Simulation summary

wolframite NiWO<sub>4</sub> by rVV10 → a 4.607 Å, unit cell dimension b 5.736 Å, unit cell dimension c 4.981 Å, angle between the a and c axes 89.92 ° [lab value: a = 4.599, b = 5.661, c = 4.907 Å (powder, on the paper's own axes)]
InNbO4 (P2/c) by rVV10 → ΔE<sub>f</sub> -2.43 eV atom⁻¹